| compound | symmetry | case | functional | calculated band-gap energy [eV] | expt. |
|---|---|---|---|---|---|
| BiPO4 | Cmcm | at 6 GPa | HSE06 hybrid DFT | 5.16 | BiPO4 (P21/c): optical gap = 3.8 eV (from a Tauc plot for an indirect gap, at an unstated temperature, by diffuse reflectance, on a powder) |
| Ca$_{2}$Co$_{4}$B$_{4}$ON | Cmmm | -1.2% uniaxial deformation along [100] | DFT (PBEsol) | 0.00 | - |
| Hf$_{2}$Sn$_{3}$S$_{10}$ | P$\bar{3}$m1 | sheared by +1.8% between the [11$\bar{2}$0] and [0001] axes | HSE06+D3(BJ) | 1.94 | - |
| MgIn3O | Pm-3m | - | HSE06 hybrid DFT | 0.00 | - |
| wurtzite aluminum antimonide | - | -0.75% biaxial strain parallel to (0001) | DFT (PBEsol) | 1.01 | unstrained AlSb (F-43m): band gap = 1.65 eV (indirect) |
| CsLiTeBr4Cl2 | C2 | - | evGW0@PBEsol | 4.60 | - |
| Be$_{2}$GeSiAs$_{4}$ | I$\bar{4}$ | - | HSE06 hybrid DFT | 1.26 | - |
| Mg$_{2}$CdZnSe$_{4}$ | R3m | - | HSE06 hybrid DFT | 2.30 | - |
| Rb4OBrI | I4mm | - | DFT (PBEsol) | 0.74 | - |
| Sc$_{2}$ZrCu$_{3}$ | P4/mmm | - | HSE06 hybrid DFT | 0.00 | - |
| TiVGe | P4/nmm | sheared by +1.2% between the [001] and [110] axes | HSE06 hybrid DFT | 0.00 | - |
| CaGa$_{3}$Al | I4mm | lattice parameters set to BaGa$_{3}$Al values | HSE06 hybrid DFT | 0.00 | - |